compound	space group	case	theory	remark	volume [Å³ per atom]	experiment
CuIn	No. 164	-	MACE-MPA-0 (machine-learned potential)	-	19.0	-
HfSnO4	P21/m	P21/m order with 60% unlike pairs	LDA	-	11.2	-
perovskite-type YRh₃B	No. 221	-	SevenNet-l3i5 (machine-learned potential)	-	15.0	volume 14.44 Å³/atom (diffraction)
MnFeW₂O₈	No. 12	-	PBE+U	-	15.0	-
zinc blende AlN	-	-	PET-OMAD-S (machine-learned potential)	-	10.5	AlN (P63mc): volume 10.43 Å³/atom (diffraction)
LaBiAl₂O₆	No. 155	(0001) in-plane biaxial strain of +1.5%	PBE	-	11.4	-
Ba₂LaTaO₆	No. 148	(0001) in-plane biaxial strain of +1%	PBE	-	16.7	-
NaTiSi2O6	C2/c	+0.75% uniaxial strain along [100]	PBE	-	11.2	unstrained NaTiSi2O6 (C2/c): volume 10.93 Å³/atom (220 K, diffraction)
NbBi	No. 109	-	LDA	-	22.3	-
Ca2ZrPbO6	P4/mmm	-	PET-OMat-S (machine-learned potential)	-	14.7	-
ordered GaAs₀.₄Sb₀.₆	No. 160	under uniaxial strain of -1.5% in the [0001] direction	PET-OMAD-S (machine-learned potential)	-	25.9	-
Pd₂CoNiO₄	No. 10	-	PBEsol	-	10.3	-
MgHg₂ZnSe₄	No. 25	-	SevenNet-l3i5 (machine-learned potential)	-	28.1	-
Nd₁₁Mn₄In₉	No. 65	-	PBE	-	26.8	-
LiSi	Fd-3m	-	SevenNet-l3i5 (machine-learned potential)	-	15.2	LiSi (I41/a): volume 15.70 Å³/atom (293 K, diffraction)
HgCuO	No. 67	-	PBEsol	-	17.5	-
Mg₂GeSiO₆	No. 9	under uniaxial strain of +3.6% in the [010] direction	PBE	-	11.9	-
kappa-Co3AlC	Pm-3m	-	r2SCAN	-	10.0	-
WMoSSe₃	No. 156	(0001) in-plane biaxial strain of +1.5%	PET-OMat-S+D3(BJ) (machine-learned potential)	-	19.7	-
Ni₄TiGeO₈	No. 216	(111) in-plane biaxial strain of +1.5%	rigid-ion Morse (force field)	-	10.6	-
hexagonal WO3	P6/mmm	+2% uniaxial strain along [1-100]	PBEsol	-	15.3	unstrained WO3 (P6/mmm): volume 14.99 Å³/atom (diffraction)
MoSSe	No. 187	-	GFN1-xTB (tight binding)	doubtful: it relaxed to a cell whose proportions differ from the given one's by over 8%	19.0	-
GeSiCSn	No. 8	-	LDA	-	17.7	-
Ge2SSe	R-3m	-	PBEsol	-	20.2	-
Sc₂ZnSnO₆	No. 187	pressurized to 4 GPa	PET-OMat-S (machine-learned potential)	-	12.2	-
2H-GaSb	-	-	LDA	-	27.8	-
ordered AlAs₀.₅Sb₀.₅	No. 156	-	LDA	-	25.3	-
CdHgPBr	Pmm2	+1% uniaxial strain along [010]	MACE-MPA-0 (machine-learned potential)	-	31.1	-
V₃Ge	No. 221	-	PBEsol	-	13.2	V3Ge (Pm-3n): volume 13.61 Å³/atom (diffraction)
Si₂C	No. 227	-	PET-OMat-S (machine-learned potential)	-	11.3	-
Co₃NiSi₈	No. 47	-	PBE	-	12.9	-
InGaCdO4	R3m	-	PBE+D3(BJ)	-	13.2	-